Calculated properties

Compound  Space group  Case  experiment  Method  Remark  Result
ordered SnS₁.₂₅Se₀.₇₅  Cm, #8  [100] axis strained by +1.6%, remaining dimensions unchanged  unstrained SnS1.25Se0.75 (alloy, P-3m1): optical gap = 1.71 eV (300 K, piezoreflectance)  HSE06@PBE  -  calculated Eg 1.2 eV
InBr3  -  sheet  -  DFT (PBEsol)  -  average electron effective mass 0.58 m₀
Gd1 N3 Y2  P3̄m1, #164  -  -  MACE-MPA-0 (machine-learned potential)  -  VRH shear modulus G 115.5 GPa; E_Hill 279.1 GPa; second-order elastic constant C11 316.0 GPa; second-order elastic constant C12 82.74 GPa; second-order elastic constant C13 79.15 GPa; second-order elastic constant C33 320.6 GPa
yttrium orthoniobate  P4̄m2, #115  at 6 gigapascals  -  revTPSS  doubtful  hole effective mass (harmonic mean over directions) 1.302 m₀
Mg6 O7 Zn1  C2/m, #12  -  -  rigid-ion Morse (force field)  -  bulk modulus B 171 GPa
α-quartz SiO2  P3121  -1.5% biaxial strain in the (0001) plane  unstrained SiO2 (P3121): volume = 12.58 Å³/atom (diffraction)  non-SCC DFTB (tight binding)  -  mean atomic volume 12 Å³/atom
monoclinic lithium metaborate  -  -  -  DFT (r2SCAN)  -  average electron effective mass 0.63 m₀
Nb3Co3GeSi2  P-6  -  -  DFT (PBEsol)  -  E_form -0.6 eV per atom
O13 Zr8  R3̄, #148  -  -  vdW-DF2  -  hole effective mass (harmonic mean over directions) 0.604 m₀
Ga2AlN3  P3m1  P3m1 order with 17% unlike pairs  -  MACE-MPA-0 (machine-learned potential)  -  mean atomic volume 11 Å³/atom
ordered Sc₀.₅Al₀.₅N  P4/mmm, #123  -  -  HSEsol  -  calculated direct gap Eg,dir 1.724 eV
O5 V1 W1  Pmn2₁, #31  FM ordering  -  DFT (PBEsol)  -  mean atomic volume 13 Å³/atom
Hg2 S3 Zn1  C2, #5  -  -  PBE+D3(BJ)  -  crystal density 7.126 g cm⁻³; avg. NN distance rNN 2.378 Å; lattice constant a 6.519 Å; lattice parameter b 4.304 Å; lattice constant c 9.376 Å; cell angle beta (conventional cell) 94.56 deg
F2 Fe2 O1 S2 Sr2  I4/mmm, #139  under uniaxial strain of +2% in the [100] direction  -  revTPSS  -  magnetic moment per atom 0.9 Bohr magnetons per atom
wurtzite AlN  P63mc  -1.5% biaxial strain in the (0001) plane  -  LAK  -  strain-induced change in total energy 7.769 meV/atom; average in-plane stress (tensile positive) -7.983 GPa
As2 Na1 Sn2  R3̄m, #166  -  -  DFT (r2SCAN)  -  E_form -0.3 eV per atom
ordered Sn₀.₁₂₅Si₀.₈₇₅  R3m, #160  -  -  PET-OMat-S (machine-learned potential)  without LO-TO splitting  highest-frequency Γ mode without LO–TO splitting 488 cm⁻¹
A-type scandium(III) oxide  -  -  Sc2O3 (Ia-3): band gap = 5.7 eV  hybrid DFT (HSE06)  -  calculated direct gap Eg,dir 5.650 eV
B1 zirconium(III) nitride  -  -  volume = 11.99 Å³/atom (diffraction)  DFT (LDA)  -  mean atomic volume 12 Å³/atom
alpha-gallium(III) phosphate  -  -  -  DFT (PBE)  doubtful  hole effective mass (harmonic mean over directions) 6.778 m₀
ordered In₀.₅Ga₀.₅N  P3m1, #156  using the InAlN₂ cell parameters  In0.5Ga0.5N (alloy, wurtzite, P63mc): band gap = 1.75 eV (film, 295 K, optical absorption)  revPBE  -  calculated direct gap Eg,dir 0.354 eV
CdZn3S3Se  R3m  -  -  SevenNet-0 (machine-learned potential)  -  bulk modulus B 63 GPa
Co3 Ru1 Si4  R3, #146  +0.75% (0001) biaxial strain  -  DFT (PBE)  -  density of states within about 0.2 eV of the Fermi energy 0.581 states/eV per atom; spin polarization near the Fermi level -50.94 %; highest spin magnetic moment among all atomic sites 0.291 μ_B; strain-induced change in total energy 1.501 meV/atom; average in-plane stress (tensile positive) 2.695 GPa
Sn4SSe3  Pm  -  -  DFT (PBE)  doubtful  hole effective mass (harmonic mean over directions) 0.279 m₀
indium pyrosilicate  C2/m, #12  under uniaxial strain of -1.2% in the [100] direction  unstrained In2Si2O7 (C2/m): volume = 11.89 Å³/atom (300 K, diffraction)  PBE+D3  -  mean atomic volume 12 Å³/atom
ordered Ta₀.₅Nb₀.₅Si₂  P2, #3  -  -  DFT (PBEsol)  -  mean atomic volume 14 Å³/atom
Al1 As2 B1  R3m, #160  -  -  DFT (r2SCAN)  -  calculated Eg 0.8 eV
N3 Nb1 Ta1 V1  P3m1, #156  at 2 gigapascals  -  SevenNet-l3i5 (machine-learned potential)  -  mean atomic volume 10 Å³/atom
Hf1 O8 Ti2 Zr1  Cm, #8  -  -  DFT (PBE)  -  calculated Eg 2.8 eV
Ag1 Li1 Se1  P4/nmm, #129  -2% (001) biaxial strain  -  PBE+D3(BJ)  -  strain-induced change in total energy 4.361 meV/atom; average in-plane stress (tensile positive) -2.061 GPa
In1 P2 Tl1  R3m, #160  -2% (112̄0) biaxial strain  -  DFT (PBE)  -  lattice constant a 4.220 Å; lattice constant c 20.48 Å; crystal density 5.911 g cm⁻³; avg. NN distance rNN 2.567 Å; shortest P–neighbor distance in the first coordination shell 2.552 Å; first-shell P bond distance (max.) 2.614 Å
Al2 In1 N4 Y1  Cm, #8  -  -  PET-OMAD-S (machine-learned potential)  -  bulk modulus B 142 GPa